LuFe2O4 [P2/m] by r²SCAN+U+rVV10 → theoretical density 6.82 g/cm^3, energy above the convex hull of competing phases 38 meV atom⁻¹
NaBiTeSe [P3m1], no spin by r²SCAN+rVV10 → theoretical density 6.17 g/cm^3, cohesion energy 2.95 eV/atom
trigonal VFeSb [P-3m1] by PBE → E_form 0.06 eV/atom
tetragonal LiMn3S4 [I-42m] by r2SCAN → theoretical density 3.02 g/cm^3, energy above the convex hull of competing phases 60 meV atom⁻¹, cohesion energy 3.97 eV/atom, Fermi-level density of states 0.27 per eV per atom
AlSiCN [P3m1] by r2SCAN → E_form -0.93 eV/atom
CsPt2O3 [R-3m] by r²SCAN+rVV10 → V/N 18.1 Å^3/atom
BaNi3O6 [C2/m] by r²SCAN+U → net magnetic moment μ 0.00 Bohr magnetons per atom
LiMgFeH7 [Pmn21] by r2SCAN → E_form -0.22 eV/atom
triclinic Li2PbGeI6 [P-1] by HSE06 → calculated electronic band gap 2.51 eV
Mn3Rh [I4/mmm] by r2SCAN → highest magnetic moment on any atom 3.89 μ_B, saturation magnetisation μ_0M_s 0.04 T, absolute spin polarisation at the Fermi level 7 %, energetic preference for ferromagnetism over the lowest-lying alternative ordering -343 meV per magnetic atom [expt.: Mn3Rh (cubic, Pm-3m): ordered moment = 3.5 μB (for Mn, 4.2 K)]
Y3Cu4Si4 [Immm] by r2SCAN → V/N 16.7 Å^3/atom
antifluorite Cu2Se by HSE06 → E_form -0.20 eV/atom [expt.: formation enthalpy = -55 kJ/mol (α cubic)]
CsMnVO4 [F-43m] by r²SCAN+U → highest magnetic moment on any atom 3.90 μ_B, saturation magnetisation μ_0M_s 0.00 T, energetic preference for ferromagnetism over the lowest-lying alternative ordering -7 meV per magnetic atom
La2Rh3Ge5 [Ibam] by r2SCAN → net magnetic moment μ 0.00 Bohr magnetons per atom
orthorhombic Gd2B3C2 [Cmmm] by r2SCAN → shear modulus μ 66 GPa, elastic modulus 172 GPa
monoclinic Hf2TiO6 [C2/c] by PBE → E_form -3.28 eV/atom
Li5EuGe2 [R-3m] by r²SCAN+rVV10 → V/N 19.7 Å^3/atom
tetragonal Mn5Fe2O8 [I-4m2] by r²SCAN+U → E_form -1.80 eV/atom
orthorhombic Cs2Tl7I9 [Fmmm] by PBE → V/N 77.1 Å^3/atom
TlGaO2 [Cmce] by HSE06 → calculated Eg (direct) 3.30 eV
tetragonal Ti4NbMoAl2 [I4/mmm] by r2SCAN → energy above the convex hull of competing phases 39 meV atom⁻¹
orthorhombic AgZnPS4 [Pna21] by r2SCAN → calculated electronic band gap 2.64 eV [expt.: band gap = 2.76 eV (powder, optical gap)]
rhombohedral Be3N2 [R-3m] by r2SCAN → V/N 7.9 Å^3/atom [expt.: Be3N2 (Ia-3): volume = 6.75 Å³/atom (diffraction)]
vacancy-ordered double perovskite Rb2TeCl6 by diffusion Monte Carlo on cohesion (with LDA's fixed nodes, against r²SCAN+rVV10) → DMC correction to the cohesive energy -0.14 eV/atom
monoclinic MoPoCl2 [C2/m] by r²SCAN+U+rVV10 → theoretical density 5.73 g/cm^3, energy above the convex hull of competing phases 35 meV atom⁻¹
TiKrCl3 [P63/mmc] by r2SCAN → theoretical density 2.50 g/cm^3, energy above the convex hull of competing phases 5 meV atom⁻¹, cohesion energy 3.26 eV/atom
Ag5Hg2Cl9 [C2/m] by r2SCAN → V/N 24.1 Å^3/atom
CaPdSb [P63/mmc] by r2SCAN → E_form -0.94 eV/atom
rhombohedral CuF3 [R-3c] by r2SCAN → theoretical density 4.53 g/cm^3, cohesion energy 3.30 eV/atom
tetragonal ThPb [P4/mmm] by r2SCAN → net magnetic moment μ 0.00 Bohr magnetons per atom
tetragonal VCr4GeB2 [I4/mcm] by r2SCAN → highest magnetic moment on any atom 0.97 μ_B, saturation magnetisation μ_0M_s 0.44 T, absolute spin polarisation at the Fermi level 53 %
RbUO3 [Pm-3m] by r²SCAN+U → highest magnetic moment on any atom 0.94 μ_B, saturation magnetisation μ_0M_s 0.00 T, energetic preference for ferromagnetism over the lowest-lying alternative ordering -16 meV per magnetic atom [expt.: ordered moment = 0.2 μB (for U, roughly, at a low temperature, by neutron diffraction, on a powder)]